First-principles data

Compound	Symmetry	System	lab value	Theory	Remark	Result
C₆H₁₇AsN₂O₅	P1̄, triclinic	-	-	HSE06+D3	-	calculated band gap Eg 5.6 eV
Ag₄Bi₃SbO₄S₄	I4mm, tetragonal	-	-	DFT-HSE06	doubtful: it includes the strain energy of another functional's geometry	enthalpy of formation -0.6 eV/atom
Fe7Co3	P3m1	-	-	DFT (LDA)	doubtful: it includes the strain energy of another functional's geometry	enthalpy of formation 0.2 eV/atom
TaCoAg	Cmcm	-0.8% uniaxial strain along [010]	-	DFT-r2SCAN	-	calculated band gap Eg 0.0 eV
Rb2PuO2Cl4	C2/m	-	volume 26.12 Å³/atom (100 K, diffraction)	CHGNet 0.3.0 (machine-learned potential)	-	cell volume per atom 29 A^3/atom
Sc₂HfZr₃Al₆	C2, monoclinic	-	-	DFT-r2SCAN	-	density of electronic states g(E) within roughly 0.4 eV on either side of the Fermi level 0.699 states/eV per atom; relative energy vs. the Imm2 ordering with 33% heteroatomic pairs -3.764 meV atom⁻¹
InNiGaF₆	P312, trigonal	-	-	DFT-PBEsol	-	bulk modulus K 42 GPa
ilmenite CdSnO3	R-3	+2% uniaxial strain along [11-20]	unstrained CdSnO3 (ilmenite, R-3): band gap 3.07 eV	DD-RSH-CAM	-	calculated band gap Eg 4.0 eV